Simulation summary

| Compound | Symmetry | Case | Method | Remark | Maximum zone-center phonon frequency (no LO-TO splitting) [cm⁻¹] | observed |
|---|---|---|---|---|---|---|
| tetragonal MgCu2Ga | P4/mmm | - | AM05 | without LO-TO splitting | 305 | - |
| hexagonal WPtMo2S8 | P-6m2 | - | rVV10 | without LO-TO splitting | 433 | - |
| hexagonal Zr3Ti3Ge2P | P-62m | - | DFT-r2SCAN | without LO-TO splitting | 420 | - |
| Ba6NaCd2In3 | Immm | - | DFT-r2SCAN | without LO-TO splitting | 121 | - |
| trigonal InSnSb | P3m1 | +1.5% uniaxial strain along [0001] | SevenNet-0 (machine-learned potential) | without LO-TO splitting | 103 | - |
| GeO | Imm2 | at 1 GPa | rVV10 | without LO-TO splitting | 548 | - |
| orthorhombic BaAu2SiTe4 | I222 | - | DFT-r2SCAN | without LO-TO splitting | 350 | - |
| tetragonal Nb5In | P4/mmm | - | PET-OMat-S (machine-learned potential) | without LO-TO splitting | 212 | - |
| trigonal Pt2Zn2Si | P-3m1 | - | SevenNet-0 (machine-learned potential) | without LO-TO splitting | 267 | - |
| trigonal WCrSi2C4 | P3m1 | - | DFT-r2SCAN | without LO-TO splitting | 814 | - |
| cubic CdRhNiHg | F-43m | on the lattice of CdRhNiIn | DFT-r2SCAN | without LO-TO splitting | 188 | - |
| tetragonal MnFe2ZnN | P4/mmm | - | DFT-PBEsol | without LO-TO splitting | 593 | - |
| tetragonal HfScInAl | I4/mmm | - | DFT-r2SCAN | without LO-TO splitting | 306 | - |
| CuLi | Pm-3m | on the lattice of PdLi | DFT-r2SCAN | doubtful; without LO-TO splitting | 367 | - |
| rhombohedral BaMgTe2 | R-3m | - | DFT-PBEsol | without LO-TO splitting | 203 | - |
| FrAu2CuSe2 | C2/m | +2% uniaxial strain along [010], other dimensions held | DFT-r2SCAN | without LO-TO splitting | 301 | - |
| hexagonal AlCu | P6/mmm | +1.2% uniaxial strain along [1-100] | DFT-HSE06 | doubtful: differences from other cells or methods may come from unequal k-meshes, smearings or other settings; without LO-TO splitting | 344 | - |
| monoclinic zirconium(IV) oxide | C2/m | - | DFT-PBEsol | without LO-TO splitting | 759 | ZrO2 (monoclinic, P21/c): highest zone-centre phonon = 753 cm⁻¹ (powder, Raman spectroscopy) |
| Zr3Mo | Immm | - | DFT-PBEsol | without LO-TO splitting | 194 | - |
| zinc gallium oxide spinel | - | -1.5% uniaxial strain along [111] | r²SCAN+D3(BJ)-ATM | without LO-TO splitting | 722 | unstrained ZnGa2O4 (Fd-3m): highest zone-centre phonon = 714 cm⁻¹ (Raman) |
| trigonal Ga5Sc3N8 | P3m1 | on the lattice of Ga5Al3N8 | DFT-r2SCAN | without LO-TO splitting | 847 | - |
| tetragonal Cs2ThBr5I | I4mm | - | PBE0 | without LO-TO splitting | 186 | - |
| chalcopyrite BeSiN2 | I-42d | - | DFT-PBEsol | without LO-TO splitting | 884 | - |
| Ga4C2SSe | I-4 | - | DFT-r2SCAN | doubtful: two programs disagree under PBEsol; without LO-TO splitting | 697 | - |
| trigonal LiGeP | P3m1 | - | DFT-PBEsol | without LO-TO splitting | 364 | - |
| CdZn3Se3Te | Pmm2 | +1.2% uniaxial strain along [010] | DFT-PBEsol | without LO-TO splitting | 217 | - |
| tetragonal TaTi2AlB | P4/mmm | - | HSEsol | without LO-TO splitting | 771 | - |
| cubic strontium metasilicate | Pm-3m | -0.8% uniaxial strain along [110] | DFT-r2SCAN | without LO-TO splitting | 649 | - |
| cubic MnFePdGa | F-43m | - | DFT-PBEsol | without LO-TO splitting | 240 | - |
| rhombohedral RbLiBr2 | R-3m | - | DFT (LDA) | without LO-TO splitting | 262 | - |
| YZr2Rh | P4mm | - | DFT-HSE06 | doubtful: it relaxed to a cell whose proportions differ from the given one's by over 8%; without LO-TO splitting | 214 | - |
| monoclinic Cs2LaBiS4 | P2/m | on the lattice of Cs2LaBiSe4 | DFT-r2SCAN | without LO-TO splitting | 232 | - |